Simulation summary

compound	space group	measured	functional	calculated optical gap by G0W0 and the Bethe-Salpeter equation [eV]	energy of the lowest direct exciton by G0W0 and the Bethe-Salpeter equation [eV]	binding energy of the lowest singlet exciton on G0W0's levels [eV]
Na3PS4	I-43m	Na3PS4 (P-421c): band gap = 4.05 eV (powder, UV-vis diffuse reflectance)	G0W0 with the Bethe-Salpeter equation (from r2SCAN)	3.92	3.92	0.46